Simulation summary

InGa2AlSb4 (I-4) by HSE06 => calculated band gap 0.94 eV
Ga7P2As2Sb3 (#160), cell parameters taken from In7P2As2Sb3 by HSE06 => calculated band gap 0.00 eV
SbF3 (Ama2), at 1.5 GPa by DD-RSH-CAM (remark: doubtful: the step to a band edge, which was taken from another method's bands, may not hold here) => calculated band gap 7.38 eV [experiment: SbF3 (Ama2) at ambient pressure: optical gap 4.3 eV (UV-vis-NIR absorption edge)]
Sr2AgAs (R-3m), on the lattice of Sr2AgP by TPSSh => calculated band gap 0.72 eV
PtIn4 (#221) by r2SCAN => calculated band gap 0.00 eV
YPdSi2 (R-3m), on the lattice of YPdGe2 by PBEsol => calculated band gap 0.00 eV
B5N2P2As (#119), ε_[001] = -3%, uniaxial by TPSS (remark: doubtful: the gap is so narrow that the bands may be crossed or inverted) => calculated band gap 0.12 eV
Ta2N (ditantalum nitride) (#194) by HSEsol => calculated band gap 0.00 eV [experiment: Ta2N (phase not stated): band gap 0 eV (metallic, no gap)]